DFT results

Task: estimate the vdW-DF2 result for cubic Li3Au [Fm-3m] (remark: without LO-TO splitting).
Answer: maximum zone-center phonon frequency (no LO-TO splitting) 371 1/cm

Q: What does rSCAN give for hexagonal diamond elemental silicon (remark: without LO-TO splitting)?
A: The maximum zone-center phonon frequency (no LO-TO splitting) is 514 1/cm.
Measurements on it find a highest zone-centre phonon of 516 cm⁻¹ (4-layer polytype, powder, Raman at room temperature).

Task: estimate the DFT (PBEsol) result for Al2NbRu3 [P4/mmm] (remark: without LO-TO splitting).
Answer: maximum zone-center phonon frequency (no LO-TO splitting) 373 1/cm

Q: What does PET-MAD-S 1.6 (machine-learned potential) give for gamma-molybdenum monocarbide (remark: without LO-TO splitting)?
A: The maximum zone-center phonon frequency (no LO-TO splitting) is 542 1/cm.

Q: What does DFT (PBEsol) give for B11 ZrAg (-1% biaxial strain in the (100) plane) (remark: without LO-TO splitting)?
A: The maximum zone-center phonon frequency (no LO-TO splitting) is 216 1/cm.

Task: estimate the PET-MAD-S 1.6 (machine-learned potential) result for orthorhombic Zn6CN2Te [Pmn21] (remark: without LO-TO splitting).
Answer: maximum zone-center phonon frequency (no LO-TO splitting) 792 1/cm

Task: estimate the DFT (PBE) result for tetragonal lutetium orthoaluminate [I4/mcm] (remark: without LO-TO splitting).
Answer: maximum zone-center phonon frequency (no LO-TO splitting) 795 1/cm

Task: estimate the WC result for orthorhombic PdCuSn2 [Pnnm] (remark: without LO-TO splitting).
Answer: maximum zone-center phonon frequency (no LO-TO splitting) 231 1/cm